[r2SCAN+rVV10] P₂PtY [I-4m2]: V/N = 18.4 Å^3/atom
[PBEsol] AsGa₄P₃ [Pmm2]: V/N = 20.7 Å^3/atom
[PET-OMat-S (machine-learned potential)] BrCs₂N₃ [P4/mbm]: V/N = 29.1 Å^3/atom
[r2SCAN] As₂Ga₇P₅ [R3m]: V/N = 20.9 Å^3/atom
[HISS] InB3As2Sb2 [R3m]: V/N = 18.8 Å^3/atom
[PBEsol] CoTa₂ [I4/mcm]: V/N = 15.1 Å^3/atom [experiment: volume 15.49 Å³/atom (diffraction)]
[optB86b-vdW] HfCu2 [P6/mmm]: V/N = 14.8 Å^3/atom
[WC] Sc₂CH₂ [P-3m1]: V/N = 10.5 Å^3/atom
[PBEsol] CdS₃TeZn₃ [Cm], +1.5% uniaxial strain along [100]: V/N = 22.6 Å^3/atom
[rVV10] MnSeF [P3m1]: V/N = 17.8 Å^3/atom
[HSEsol] ZrTi3C4 [Pmmm]: V/N = 10.6 Å^3/atom
[PBEsol] AlB5N6 [P3m1]: V/N = 6.6 Å^3/atom